Compound, Space group, System, Theory, Remark, Result, measured
PbTlBr3, I4/mcm, -, r2SCAN, -, electron effective mass 0.25 electron masses, -
Pt2La3N3P2, I4/mmm, -, HISS, -, calculated band gap 0.00 eV, -
MnNi2, P21/m, "+3% uniaxial strain along [100], other dimensions held", HSE12s, "doubtful: the cells may be in different spin or electronic states, so their differences needn't come from the stated change", density of states within about 0.4 eV of the Fermi level 0.310 states/eV per atom; spin polarisation near the Fermi level -6.83 %; largest spin moment on one atom 4.325 μB, -
TaS2, Fmm2, orthorhombic Fmm2 starting geometry, optB88-vdW, -, volume 19.8 Å³ per atom, TaS2 (P63/mmc): volume = 19.18 Å³/atom (diffraction)
Ni3LuSi2, P6/mmm, -, r2SCAN, -, volume 13.4 Å³ per atom, -
CuPt2Sc, P4/mmm, at the lattice parameters of ScPt2Hg, r2SCAN, -, density of states within about 0.2 eV of the Fermi level 0.202 states/eV per atom; mean Fermi velocity 5.843 10⁵ m/s, -
Cu3Na3As2Se2S6, P1, at the lattice parameters of Na3Cu3P2Se2S6, B3LYP, -, calculated smallest direct gap 2.353 eV, -
C54 TiGe2, Fddd, -3% uniaxial strain along [010], PBEsol, -, "density of states within about 0.2 eV of the Fermi level 0.360 states/eV per atom; energy relative to the unstrained cell 13.05 meV/atom; uniaxial stress, positive in tension -8.891 GPa", -
CoAg4, Ibam, -0.75% axial strain in the [100] direction, optB88-vdW, -, density of states within about 0.2 eV of the Fermi level 0.723 states/eV per atom; spin polarisation near the Fermi level -59.95 %; largest spin moment on one atom 1.551 μB, -
InNi3, I4/mmm, -, HSE06, doubtful: it includes the strain energy of another functional's geometry, formation energy -0.03 eV per atom, InNi3 (P63/mmc): formation enthalpy = -47.1 kJ/mol (at 298 K)
Zr2TaTe6, C2/m, +1.5% shear strain between [100] and [010], LDA, -, density of states within about 0.2 eV of the Fermi level 0.480 states/eV per atom, -
AgAlSeSO8, Cm, -, r2SCAN, -, calculated band gap 2.83 eV, -